Simulation summary

## rhombohedral Sr3Ca3SnS8 in R-3m, +3% uniaxial strain along [11-20]
DFT-r2SCAN results
ε(0): 10.5

## tetragonal CdPbSe2 in P4/mmm
SCAN+rVV10 results
average volume per atom: 25.9 A^3/atom

## tetragonal ordered Ga0.2Al0.8Sb in I-4m2
DFT-PBEsol results
harmonic mean of the directional hole effective masses: 0.163 m0
Hill shear modulus: 29.48 GPa
Young's modulus (Voigt–Reuss–Hill average): 74.70 GPa
second-order elastic constant C11: 98.45 GPa
second-order elastic constant C12: 22.41 GPa

## tetragonal ZrNbRe2 in P4/mmm, +1.12% shear strain between [100] and [001]
DFT-HSE06 results
density of states within about 0.2 eV of the Fermi energy: 0.478 states/eV per atom
average v_F: 6.209 10⁵ m/s
total energy per atom referenced to zero strain: 0.591 meV per atom
σ_shear: 0.990 GPa

## trigonal ordered ZnSe0.375Te0.625 in P3m1
DFT-r2SCAN results
electron effective mass: 0.14 m0

## tetragonal Cu2CrS4 in P-42m, -2% biaxial strain in the (001) plane
SCAN0 results
calculated lowest direct bandgap: 2.065 eV

## EuGe2-type BaSi2
DFT-HSE06 results
density of states within about 0.2 eV of the Fermi energy: 0.203 states/eV per atom
average v_F: 6.092 10⁵ m/s

## orthorhombic NbRuIrCu in Pmmm
DFT-r2SCAN results
formation enthalpy: -0.27 eV per atom

## monoclinic Mg2LiInSe4 in Cm
WC results
average volume per atom: 26.4 A^3/atom

## cubic Li3P in Pm-3n
revTPSS results
average volume per atom: 13.5 A^3/atom
observed: Li3P (P63/mmc): volume = 14.63 Å³/atom (167 K, diffraction)

## hexagonal KLiTe in P-6m2, on the lattice of KLiSe
DFT-r2SCAN results
calculated electronic band gap: 2.57 eV

## hexagonal NaPd3B in P6/mmm
DFT-HSE06 results
calculated electronic band gap: 0.00 eV